Calculated properties

Q: What does r²SCAN+U give for SrV₆O₁₁ in #11?
A: The shear modulus G is 89.3 GPa, the elastic modulus (E) is 232 GPa, the negative ratio of transverse to axial strain is 0.30, the ρ is 4.95 g cm⁻³, the bulk modulus of elasticity is 194 GPa and the universal anisotropy is 0.14.

Task: estimate the r²SCAN result for Sr₂Au₄In₅ in #71.
Answer: hyperbolic bandwidth 0.00 eV and avg. Im ε_inter for λ from 800 to 2500 nm 55

Q: What does r²SCAN give for Ca₂Ag₇Zn in #115?
A: The spectral reflectance R(λ) at 450 nm is 74 %, the spectral reflectance R(λ) at 550 nm is 79 %, the spectral reflectance R(λ) at 633 nm is 81 % and the spectral reflectance R(λ) at 650 nm is 81 %.

Q: What does r²SCAN+rVV10 give for La₄GeTe₃ in #139?
A: The barycentre of the filled part of the Ge 4p band referenced to the Fermi energy is -1.51 eV, the Te 5s orbital occupancy per atom is 1.6, the barycentre of the filled part of the Te 5s band referenced to the Fermi energy is -12.11 eV, the Te 5p orbital occupancy per atom is 4.4 and the barycentre of the filled part of the Te 5p band referenced to the Fermi energy is -3.87 eV.

Q: What does r²SCAN+rVV10 give for Na2PuCdSb2 in Pmc21?
A: The enthalpy of formation is -0.59 eV atom⁻¹.

Q: What does r²SCAN give for Cs₂IrI₂Cl₄ in #139?
A: The site-averaged Ir spin moment (incl. induced contributions) is 1 Bohr magnetons.

Q: What does r²SCAN+rVV10 give for CmHBr₂ in #194?
A: The enthalpy of formation is -1.66 eV atom⁻¹.

Q: What does r²SCAN+U give for LaNiO2(O2) in P-1?
A: The average Bader charge of La is 2.22 e, the average Bader charge of Ni is 1.39 e and the average Bader charge of O is -0.90 e.

Q: What does r²SCAN give for HfZnGa in #194?
A: The spectral reflectance R(λ) at 450 nm is 45 %, the spectral reflectance R(λ) at 550 nm is 49 %, the spectral reflectance R(λ) at 633 nm is 51 % and the spectral reflectance R(λ) at 650 nm is 51 %.

Task: estimate the r²SCAN result for K₃EuSi₃O₈(OH)₂ in #62.
Answer: calculated minimum direct band gap 0.82 eV

Q: What does r²SCAN+rVV10 give for ZrTe2 in R-3m?
A: The Zr 4d orbital occupancy per atom is 2.8, the Te 5s orbital occupancy per atom is 1.8, the barycentre of the filled part of the Te 5s band referenced to the Fermi energy is -11.04 eV, the Te 5p orbital occupancy per atom is 4.4 and the barycentre of the filled part of the Te 5p band referenced to the Fermi energy is -2.61 eV.

Task: estimate the r²SCAN+rVV10 result for TlPbSeCl in #160.
Answer: first-neighbor distance r(Pb–Se) 2.95 angstrom, first-neighbor distance r(Pb–Cl) 3.11 angstrom and first-neighbor distance r(Tl–Se) 3.21 angstrom

Q: What does r²SCAN give for SrEu(CN2)I2 in Cm?
A: The average Bader charge of Sr is 1.59 e, the average Bader charge of Eu is 1.55 e, the average Bader charge of C is 1.70 e, the average Bader charge of N is -1.66 e and the average Bader charge of I is -0.76 e.

Q: What does r²SCAN give for Ba₇Pt₅ in #12?
A: The average Bader charge of Ba is 1.15 e and the average Bader charge of Pt is -1.62 e.

Q: What does r²SCAN give for Cr3CoIr4 in I4/mmm?
A: The Cr 3d PDOS at EF (states/eV/Cr atom) is 0.62, the Co 3d PDOS at EF (states/eV/Co atom) is 0.98 and the Ir 5d PDOS at EF (states/eV/Ir atom) is 0.60.

Task: estimate the r²SCAN result for Ca₂Pt₇Ga₁₂ in #174.
Answer: shear modulus G 41.8 GPa, elastic modulus (E) 113 GPa, negative ratio of transverse to axial strain 0.35, ρ 10.6 g cm⁻³, bulk modulus of elasticity 123 GPa and universal anisotropy 0.01

Task: estimate the HSE result for Li(NH₃)₂Cl in #15.
Answer: calculated Eg 5.33 eV

Task: estimate the r²SCAN+U+rVV10 result for MnH2Br6 in C2/c.
Answer: calculated Eg 0.05 eV

Q: What does r²SCAN+U+rVV10 give for CsMnInCl₆ in #149?
A: The m(Mn) is 4.50 Bohr magnetons.

Q: What does r²SCAN give for BaSr₄Ga₂ in #65?
A: The Ba 5p orbital occupancy per atom is 6.0, the barycentre of the filled part of the Ba 5p band referenced to the Fermi energy is -14.40 eV, the Ga 4s orbital occupancy per atom is 1.5, the barycentre of the filled part of the Ga 4s band referenced to the Fermi energy is -5.81 eV, the Ga 4p orbital occupancy per atom is 3.0 and the barycentre of the filled part of the Ga 4p band referenced to the Fermi energy is -1.29 eV.

Task: estimate the r²SCAN shifted to the HSE06 gap result for SrScNpO₆ in #163.
Answer: E_onset (direct absorption, α = 1/μm) 3.26 eV, calculated energy difference ΔE (absorption onset minus band gap) 0.13 eV, E_onset (direct absorption, α = 10/μm) 4.16 eV, absorption coefficient at 589 nm from direct transitions 0.00 per μm and photovoltaic efficiency limit of a 0.5 μm film from direct optical transitions 2.0 %

Q: What does r²SCAN+rVV10 give for YCu₂Te₃ in #12?
A: The worst-axis ρ0λ is 75.1 ×10⁻¹⁶ Ω m².

Task: estimate the r²SCAN+U result for CsCu₂F₅ in #14.
Answer: average volume per atom 15.4 Å^3/atom
As measured, CsCu2F5 (P21/c) has a volume of 15.53 Å³/atom (293 K, diffraction).

Task: estimate the r²SCAN+U result for Mn₂(AsO₄)(OH) in #58.
Answer: As 4p orbital occupancy per atom 1.2, VBM-referenced center of mass of the occupied As 4p partial DOS -6.27 eV, O 2p orbital occupancy per atom 5.1 and VBM-referenced center of mass of the occupied O 2p partial DOS -4.19 eV

Q: What does r²SCAN give for Ni₃ZrS₃ in #148?
A: The bulk modulus B is 127 GPa.

Task: estimate the r²SCAN+rVV10 shifted to the HSE06 gap result for C₁₀H₂₄AlN₃ in #2.
Answer: long-wavelength refractive index 1.62, high-frequency dielectric constant 2.63, n at 589 nm 1.64, long-wavelength birefringence 0.012, Δn(589 nm) 0.012 and Abbe number (νd) 56

Task: estimate the r²SCAN+rVV10 result for CaAsI in P21/m.
Answer: spectral reflectance R(λ) at 450 nm 36 %, spectral reflectance R(λ) at 550 nm 33 %, spectral reflectance R(λ) at 633 nm 32 % and spectral reflectance R(λ) at 650 nm 32 %

Task: estimate the r²SCAN result for Na2PtH2F8 in C2/m.
Answer: first-neighbor distance r(H–F) 0.96 angstrom, first-neighbor distance r(Pt–F) 1.94 angstrom and first-neighbor distance r(Na–F) 2.34 angstrom

Task: estimate the r²SCAN result for Ca₆AuZn in #139.
Answer: principal component of the electric field gradient at the zinc site -1.17 ×10²¹ V/m², asymmetry parameter of the electric field gradient at Zn 0.00, magnitude of e²qQ/h at the Zn site 3.45 MHz and maximum zinc nuclear quadrupole resonance (NQR) frequency 1.03 MHz

Task: estimate the r²SCAN+rVV10 result for Ba4CaLa3Te8 in R-3m.
Answer: average volume per atom 37.5 Å^3/atom

Q: What does r²SCAN give for Zr₆InBi₂ in #189?
A: The bulk modulus B is 105 GPa.

Task: estimate the r²SCAN result for YPd₄Zn₈ in #139.
Answer: wavelength at the reflectance minimum 400 nm and reflectivity at the dip 40 %